DFT results

Fe<sub>2</sub>NaRbO<sub>4</sub> (P2<sub>1</sub>, no. 4) by PBE => density 3.67 g cm⁻³, cohesive energy (E<sub>coh</sub>) 4.50 eV per atom
PdAg<sub>2</sub>Cl<sub>6</sub> (Fm-3m, no. 225) by r²SCAN+rVV10 => density 4.48 g cm⁻³, formation energy with respect to competing phases 163 meV atom⁻¹, cohesive energy (E<sub>coh</sub>) 2.58 eV per atom
TaCaF<sub>7</sub> (Pmmn, no. 59) by HSE06 => theoretical band gap E<sub>g</sub> 7.76 eV
perovskite YTiO3 (Pnma) by HSE06+D3 => maximum local magnetic moment 0.66 μ_B, spontaneous magnetization 0.21 T, energy by which FM order is favored over the best competing order 2 meV per magnetic atom [measured: ordered moment = 0.753 μB (for Ti, the component along the 7.6 Å axis, at 2 K, by neutron diffraction, on a powder), saturation moment per atom = 0.168 μB (orthorhombic GdFeO3-type perovskite, single crystal, 5 K, SQUID magnetometry)]
Al<sub>2</sub>NaKH<sub>8</sub> (R-3, no. 148) by r2SCAN => density 1.19 g cm⁻³, formation energy with respect to competing phases 21 meV atom⁻¹, cohesive energy (E<sub>coh</sub>) 2.54 eV per atom
ZrLi<sub>2</sub>P<sub>2</sub> (P-3m1, no. 164) by r2SCAN => heat of formation -1.09 eV per atom
Hf<sub>5</sub>Te<sub>3</sub> (P6<sub>3</sub>/mcm, no. 193) by the learned potential PET-MAD, at its own relaxed structure and not DFT's => relaxed volume (MLIP only) 21.90 A^3/atom, MLFF formation energy at the MLFF-optimized geometry -0.338 eV per atom, MLIP hull distance at the MLIP-optimized geometry 318 meV atom⁻¹
K2BiAuO4 (C2/m) by r2SCAN => heat of formation -1.10 eV per atom
PaRbSe<sub>3</sub> (P6<sub>3</sub>cm, no. 185), non-spin-polarized by r²SCAN+rVV10 => heat of formation -1.54 eV per atom
Hg<sub>2</sub>SrBaO<sub>4</sub> (R3m, no. 160) by HSEsol => V/N 20.9 A^3/atom
HfRaF<sub>6</sub> (R-3, no. 148) by r²SCAN+rVV10 => V/N 15.2 A^3/atom
olivine-type LuLiSiO<sub>4</sub> by an optimally tuned hybrid (PBE-based) => optimally tuned short-range exact-exchange fraction 35.1 %, mean-square spread of the Wannier orbital chosen for optimal tuning 0.92 Å²